Calculated properties

r²SCAN run on Sn2CSi5 (space group Cmm2) finished: formation energy = 0.35 eV per atom
PBEsol0 run on Hf2Zr2SSe7 (space group P3m1), +1.5% biaxial strain in the (0001) plane finished: calculated smallest direct gap = 2.461 eV
GGA-PBEsol run on tetragonal Mn3Fe3Co2Pt2 (space group P4mm) finished: formation energy = -0.01 eV per atom
r²SCAN run on hexagonal MoNi5 (space group P-62m), at 15 GPa finished: lattice constant a = 4.288 Å, lattice constant c = 3.995 Å, density = 10.16 g/cm³, mean distance to the nearest neighbour = 2.444 Å, shortest distance from Mo to its first shell of neighbours = 2.476 Å, longest distance from Mo to its first shell of neighbours = 2.486 Å
TASK run on BaLi4Sb2 (space group R-3m) finished: onset of strong absorption (10 per μm) = 2.644 eV, reflectance at 589 nm = 23.43 %, refractive index at 589 nm = 2.876, extinction coefficient at 589 nm = 0.000, refractive index at 193 nm = 1.513, extinction coefficient at 193 nm = 2.235
rVV10 run on C18Br6 (space group Fdd2) (remark: without LO-TO splitting) finished: highest zone-center phonon frequency = 2145 cm⁻¹
MACE-MPA-0+D3(BJ) (machine-learned potential) run on rhombohedral NaLi2Rh3Te6 (space group R-3) finished: elastic constant C44 = 33.17 GPa, Poisson's ratio (Hill average) = 0.321, longitudinal speed of sound in a polycrystal = 3.747 km/s, transverse speed of sound in a polycrystal = 1.925 km/s, elastic Debye temperature = 229.5 K
PET-OMAD-S (machine-learned potential) run on YScO3 (space group Pnma), -2% uniaxial strain along [001] finished: energy relative to the unstrained cell = 3.172 meV/atom, uniaxial stress, positive in tension = -4.185 GPa
vdW-DF2 run on Rb4CsH5 (space group R-3m) (remark: doubtful) finished: mean electron effective mass = 0.53 electron masses
r2SCAN+D3(BJ) run on C5H10N2S2 (space group C2/c) finished: volume = 8.8 Å³ per atom [observed: volume = 9.10 Å³/atom (120 K, diffraction)]
r²SCAN run on tetragonal Rb2Cu2TiS4 (space group P42/mcm) finished: volume = 23.1 Å³ per atom [observed: volume = 22.95 Å³/atom (153 K, diffraction)]
r2SCAN+D3(BJ) run on SbOBr (space group P4/nmm) finished: volume = 19.7 Å³ per atom
GGA-PBEsol run on tetragonal MnCo2Tl3 (space group P4/mmm) finished: transverse speed of sound in a polycrystal = 1.538 km/s, elastic Debye temperature = 202.1 K
CHGNet 0.3.0+D3(BJ) (machine-learned potential) run on orthorhombic FeSi2 (space group Cmce), under biaxial strain of -1% in the (010) plane finished: volume = 11.9 Å³ per atom [observed: unstrained FeSi2 (Cmce): volume = 12.54 Å³/atom (diffraction)]
TASK run on monoclinic Bi2ScSbTe6 (space group Pm) (remark: doubtful) finished: mean electron effective mass = 0.38 electron masses
HSEsol run on orthorhombic ZnSnN2 (space group Pna21) finished: calculated band gap = 1.35 eV
HSE12s run on cubic perovskite LaCuO3 finished: volume = 11.1 Å³ per atom [observed: LaCuO3 (P4/mmm): volume = 11.59 Å³/atom (diffraction)]
SevenNet-l3i5 (machine-learned potential) run on monoclinic AlGaO3 (space group C2/c) finished: formation energy = -2.44 eV per atom
GGA-PBEsol run on cubic Ba6TiO8 (space group Fm-3m) finished: calculated smallest direct gap = 2.190 eV
r²SCAN run on monoclinic CoRuNi2 (space group Pm) finished: density of states within about 0.4 eV of the Fermi level = 1.134 states/eV per atom, spin polarisation near the Fermi level = -33.84 %, largest spin moment on one atom = 1.890 μB
LDA run on Ti4TaGe5 (space group P4/mmm) finished: density of states within about 0.2 eV of the Fermi level = 0.675 states/eV per atom
PET-OMat-S (machine-learned potential) run on tetragonal GdNiBi2 (space group P4/nmm) finished: lowest optical phonon at the zone centre (negative if imaginary) = -34.18 cm⁻¹
BEEF-vdW run on monoclinic Zr6B3N2 (space group C2/m), lattice fixed to that of Zr6C3N2 finished: calculated band gap = 0.00 eV
LDA run on cubic CoFe7 (space group Fm-3m) finished: net magnetic moment = 1.73 μB per atom
HSE run on In3GaN3Sb (space group P3m1), +0.5% uniaxial strain along [0001] finished: density of states within about 0.2 eV of the Fermi level = 0.138 states/eV per atom
GGA-PBEsol run on tetragonal GaPdMn2N (space group P4/mmm), lattice fixed to that of FePdMn2N finished: net magnetic moment = 1.17 μB per atom
GGA-PBEsol run on orthorhombic BaNiPb2 (space group Cmcm), -1% [100] uniaxial strain finished: calculated band gap = 0.00 eV
LDA run on vacancy-ordered double perovskite Rb2SeBr6 (space group Fm-3m), ε = +2.4% along [111], all other strain components zero (remark: doubtful) finished: hole mass (harmonic mean over directions) = 1.217 m_e
MACE-MPA-0 (machine-learned potential) run on tetragonal Co3Pd2 (space group P4/mmm), lattice fixed to that of Co3Ni2 finished: bulk modulus = 462 GPa
r²SCAN run on monoclinic Re4S2Te3Se3 (space group Pm) (remark: doubtful: it includes the strain energy of another functional's geometry) finished: formation energy = -0.17 eV per atom
mBJ run on tetragonal LaVS4 (space group I41/a) finished: calculated band gap = 1.09 eV
SCAN run on monoclinic Sn4S2OSe3Te2 (space group Pm) finished: density of states within about 0.4 eV of the Fermi level = 0.225 states/eV per atom